{"formula": "BiAlO3", "sg": "R3m", "xc": "r2SCAN, of the electrons alone, at long wavelengths", "refractive index": 2.304, "birefringence": 0.076}
{"formula": "rock salt scandium monoarsenide", "xc": "HSE06 hybrid DFT", "theoretical band gap [eV]": 0.0, "lab value": "band gap 0 eV (metallic, no gap)"}
{"formula": "CuZnPS4", "sg": "I-4", "xc": "HSE06 hybrid DFT", "volume [Å³ per atom]": 19}
{"formula": "Y2Tl5O2", "sg": "I4/mmm", "xc": "r2SCAN+rVV10", "spin polarisation of the current, negative for the minority spin [%]": 0.0, "root-mean-square Fermi velocity [10⁵ m/s]": 7.70, "lowest plasma frequency of any direction [eV]": 1.97, "resistivity times mean free path [10⁻¹⁶ Ω m²]": 16.4, "resistivity times mean free path, along the best axis [10⁻¹⁶ Ω m²]": 12.0, "resistivity times mean free path, along the worst axis [10⁻¹⁶ Ω m²]": 65.2}
{"formula": "LaScAl", "sg": "P63/mmc", "xc": "DFT (PBE)", "magnetic moment [μB per atom]": 0.0}
{"formula": "Tl2PdCl4", "sg": "P4/mmm", "xc": "r2SCAN meta-GGA", "electronic permittivity": 3.81}
{"formula": "rubidium hexafluorotantalate(V)", "sg": "R-3", "xc": "r2SCAN meta-GGA", "formation energy [eV per atom]": -3.5}
{"formula": "PrZn2", "sg": "Imma", "xc": "r2SCAN meta-GGA", "density [g/cm³]": 7.04, "energy above competing phases [meV/atom]": -44, "states at Fermi level [per eV per atom]": 0.78}